Computed values

When TaNbN2 [P-6] (+1.5% biaxial strain in the (0001) plane) is calculated with DFT (PBEsol), the lattice constant a is 5.261 Å, the lattice constant c is 5.745 Å, the density is 10.92 g/cm³, the mean distance to the nearest neighbour is 2.090 Å, the shortest distance from N to its first shell of neighbours is 2.050 Å and the longest distance from N to its first shell of neighbours is 2.176 Å.
When orthorhombic MgSiO3 [Imm2] (Imm2 starting structure) is calculated with DFT (PBEsol), the lattice constant a is 2.803 Å, the lattice constant b is 10.56 Å, the lattice constant c is 5.845 Å, the density is 3.852 g/cm³, the mean distance to the nearest neighbour is 1.815 Å and the shortest distance from Mg to another atom is 1.992 Å. When MgSiO3 (phase not stated) is measured, the density is 3.19 g/cm³ (monoclinic).
When monoclinic Nb2NAsO [P2/m] is calculated with DFT (PBEsol), the lattice constant a is 5.318 Å, the lattice constant b is 2.866 Å, the lattice constant c is 6.427 Å, the density is 5.358 g/cm³, the mean distance to the nearest neighbour is 2.182 Å and the β of the conventional cell is 113.1 °.
When tetragonal Ba2TiSnO6 [P4/mmm] is calculated with r2SCAN meta-GGA, the lattice constant a is 4.074 Å, the lattice constant c is 8.114 Å, the density is 6.624 g/cm³, the mean distance to the nearest neighbour is 2.172 Å, the shortest distance from Ti to its first shell of neighbours is 1.956 Å and the longest distance from Ti to its first shell of neighbours is 2.037 Å.
When PbSb2O6-type CaSb2O6 is calculated with DFT (PBEsol), the lattice constant a is 5.270 Å, the lattice constant c is 5.025 Å, the density is 5.215 g/cm³ and the mean distance to the nearest neighbour is 2.048 Å. When CaSb2O6 (P-31m) is measured, a = 5.22, c = 5.01 Å.
When rhombohedral Au5Bi [R32] is calculated with DFT (PBE), the lattice constant a is 5.480 Å, the density is 16.46 g/cm³ and the mean distance to the nearest neighbour is 2.906 Å.
When In2GaAlO6 [Cm] is calculated with r2SCAN meta-GGA, the lattice constant a is 12.14 Å, the lattice constant b is 3.123 Å, the lattice constant c is 6.406 Å, the density is 6.017 g/cm³, the mean distance to the nearest neighbour is 1.936 Å and the β of the conventional cell is 106.3 °.
We ran r2SCAN meta-GGA on Si3Ge2Sn [Imm2] (-2.4% biaxial strain in the (001) plane) and found that its lattice constant a is 3.916 Å, its lattice constant b is 3.935 Å, its lattice constant c is 17.46 Å, its density is 4.299 g/cm³, its mean distance to the nearest neighbour is 2.409 Å and its shortest distance from Sn to its first shell of neighbours is 2.535 Å.
When hexagonal Ru2Si [P6_3/mmc] (at 3 gigapascals) is calculated with DFT (PBE), the lattice constant a is 4.168 Å, the lattice constant c is 5.293 Å, the density is 9.604 g/cm³, the mean distance to the nearest neighbour is 2.486 Å and the mean distance from the Ru site to its first shell of neighbours is 2.689 Å. When Ru2Si (Pnma) at ambient pressure is measured, the density is 9.749 g/cm³ (X-ray).
When rhombohedral MgAl2O4 [R3m] (ε_biax = -1.5% in the (0001) plane) is calculated with DFT (PBE), the lattice constant a is 5.661 Å, the lattice constant c is 14.30 Å, the density is 3.570 g/cm³, the mean distance to the nearest neighbour is 1.868 Å, the shortest distance from O to its first shell of neighbours is 1.816 Å and the longest distance from O to its first shell of neighbours is 2.050 Å. In experiments on unstrained MgAl2O4 (spinel), the density is 3.6 g/cm³ (polycrystal, true density of electrofused product, pores excluded).
We ran DFT (PBE) on trigonal Ga2SbB3N6 [P3m1] and found that its lattice constant a is 2.892 Å, its lattice constant c is 15.81 Å, its density is 5.475 g/cm³ and its mean distance to the nearest neighbour is 1.716 Å.
When SnGeSi2O8 [Cmm2] is calculated with DFT (PBEsol), the lattice constant a is 6.139 Å, the lattice constant b is 6.275 Å, the lattice constant c is 5.773 Å, the density is 5.607 g/cm³, the mean distance to the nearest neighbour is 1.819 Å and the shortest distance from Sn to its first shell of neighbours is 2.017 Å.
We ran DFT (PBE) on hexagonal Nd3NiB3C3 [P6_3/m] and found that its lattice constant a is 8.995 Å and its lattice constant c is 5.313 Å.
When trigonal NbMo2S3Se3 [P3m1] (ε_biax = +2.25% in the (0001) plane) is calculated with r²SCAN+D3(BJ), the lattice constant a is 3.367 Å, the lattice constant c is 18.43 Å, the density is 5.670 g/cm³, the mean distance to the nearest neighbour is 2.485 Å, the shortest distance from Nb to its first shell of neighbours is 2.463 Å and the longest distance from Nb to its first shell of neighbours is 2.590 Å.
We ran DFT-LDA on orthorhombic NiGe [Pnma] (-1% uniaxial strain along [001]) and found that its lattice constant a is 5.250 Å, its lattice constant b is 3.441 Å, its lattice constant c is 5.616 Å, its density is 8.596 g/cm³, its mean distance to the nearest neighbour is 2.297 Å and its shortest distance from Ge to its first shell of neighbours is 2.297 Å. As measured, NiGe (Pnma) has a = 5.4, b = 3.45, c = 5.85 Å (powder, X-ray diffraction, on the paper's own axes).
When tetragonal In3SbP2 [I-4m2] (ε_biax = -1.5% in the (110) plane) is calculated with DFT (PBE), the lattice constant a is 4.399 Å, the lattice constant c is 18.12 Å, the density is 5.005 g/cm³, the mean distance to the nearest neighbour is 2.639 Å, the shortest distance from P to its first shell of neighbours is 2.606 Å and the longest distance from P to its first shell of neighbours is 2.609 Å.